Calculated properties

ordered ZnS0.2Te0.8 in R3m, no. 160 by PBEsol -> orientationally averaged effective hole mass (harmonic average) 0.196 m_0, modulus of rigidity (Hill average) 24.86 GPa, VRH Young's modulus 64.58 GPa, second-order elastic constant C11 91.05 GPa, second-order elastic constant C12 36.40 GPa
Sr2Cu3O5 in Cmmm, no. 65 by r2SCAN -> electronic density of states near the Fermi level (within about 0.4 eV) 0.257 states/eV per atom
Y2ScRh3Ni3In3 in Imm2, -0.5% biaxial strain in the (010) plane by r2SCAN -> first-shell Rh bond distance (max.) 3.421 angstrom, lattice strain Δd/d0 of the (010) planes 0.504 %
Ta2W2Se6TeS in Cm, no. 8 by HSE06+D3(BJ) -> V/N 19.9 Å³ per atom
Mg2HfO4 in C2/m, no. 12 by PBEsol -> modulus of rigidity (Hill average) 61.73 GPa, VRH Young's modulus 161.6 GPa, Poisson's ratio (Hill) 0.309, longitudinal sound velocity vl (polycrystalline) 6.397 km s⁻¹, isotropic aggregate VS 3.364 km s⁻¹
Sr3Sc2O5S in P4/mmm, no. 123 by N12 -> V/N 15.9 Å³ per atom
BePbS2 in Pmc2_1, no. 26 by vdW-DF3-opt1 -> electron effective mass m* 0.53 m_0
BaAlAs2O8 in P-3m1 by r2SCAN (remark: without LO-TO splitting) -> ω_max(Γ) 956 cm^-1
wurtzite ZnS in P63mc, +2% biaxial strain in the (10-10) plane by M06-2X -> theoretical Eg (direct) 5.879 eV; vs lab value: unstrained ZnS (2H, P63mc): band gap 3.91 eV (2 K, gap at Gamma)
CdZn4SeTe4 in R3m, no. 160, +1.2% biaxial strain in the (10-10) plane by HISS -> theoretical Eg (direct) 1.495 eV, elastic strain energy 2.393 meV per atom, average in-plane normal stress (+ tensile, − compressive) 1.113 GPa
SrLaAgSe3 in Cmcm, no. 63 by r²SCAN+D3(BJ) -> formation energy per atom -1.81 eV atom⁻¹
IrAg2CuAl4 in P3m1, no. 156, +1.6% uniaxial strain along [11-20], other dimensions held by PBEsol -> minimum optical phonon frequency ω_min at the Γ point (imaginary modes negative) 35.61 cm^-1
Ag2CuAl9 in P-3m1, no. 164 by HSE06 -> theoretical band gap Eg 0.00 eV
Cs2PoI6 in I4/m by PET-MAD-S 1.6 (machine-learned potential) -> V/N 47.4 Å³ per atom; vs lab value: Cs2PoI6 (Fm-3m): volume 45.52 Å³/atom (diffraction)
ordered Sn0.375Si0.125Ge0.5 in Amm2, no. 38, -0.5% biaxial strain in the (100) plane by r²SCAN-L -> electronic density of states near the Fermi level (within about 0.2 eV) 0.053 states/eV per atom
FeTaF6 in Fm-3m, -2% uniaxial strain along [001] by r²SCAN+rVV10 -> net spin moment 0.38 μB per atom
chalcopyrite MgSiAs2 in I-42d, +3% biaxial strain in the (001) plane, other dimensions held by r2SCAN -> minimum optical phonon frequency ω_min at the Γ point (imaginary modes negative) 92.52 cm^-1
ZrNbRuN3 in P6322 by HISS -> theoretical band gap Eg 0.00 eV
AgRhSe2 in R-3m, no. 166 by PET-OMAD-S (machine-learned potential) -> formation energy per atom -0.20 eV atom⁻¹
O in Cmcm, no. 63 by r²SCAN+rVV10 -> V/N 10.8 Å³ per atom
CaZr2Ni2 in I4/mmm, on the lattice of CaZr2Ir2 by HSE06 (remark: without LO-TO splitting) -> ω_max(Γ) 203 cm^-1
Cd8S6TeSe in Pm by LDA -> formation energy per atom -0.60 eV atom⁻¹
VO in P4/nmm, no. 129 by LDA -> electronic density of states near the Fermi level (within about 0.2 eV) 0.770 states/eV per atom, average vF 3.406 10⁵ m/s
Na2AcYS4 in P2/m, at 3 GPa by PBEsol -> V/N 22.9 Å³ per atom
BaMgPH in P6_3mc, no. 186, -3% biaxial strain in the (0001) plane by EV93 -> average ε∞ 6.143, isotropically averaged refractive index n(λ → ∞) 2.478
Ag2CdZrSe2Te2 in Fmm2, no. 42 by r2SCAN -> minimum optical phonon frequency ω_min at the Γ point (imaginary modes negative) 27.29 cm^-1
stannite-type Cu2HgSnTe4 by MACE-MPA-0 (machine-learned potential) (remark: without LO-TO splitting) -> ω_max(Γ) 166 cm^-1
NaCdAs in F-43m, no. 216 by r2SCAN -> V/N 23.4 Å³ per atom; vs lab value: NaCdAs (Pnma): volume 22.71 Å³/atom (diffraction)
Sc2InGaO6 in P-3m1, no. 164, -3% uniaxial strain along [0001], other dimensions held by SG4 (remark: without LO-TO splitting) -> ω_max(Γ) 676 cm^-1
ordered Ge0.5Si0.5C in R3m, no. 160 by r2SCAN -> Debye temperature from elastic constants 913.3 K
CuNb2Sb3 in P-4m2, no. 115, -0.75% uniaxial strain along [001] by r²SCAN+SOC -> electronic density of states near the Fermi level (within about 0.2 eV) 0.529 states/eV per atom, elastic strain energy 0.605 meV per atom, tension-positive uniaxial stress -1.442 GPa
beta1-Cu3Al in Fm-3m, no. 225, +2% biaxial strain in the (111) plane by PBEsol+D3(BJ) -> theoretical band gap Eg 0.00 eV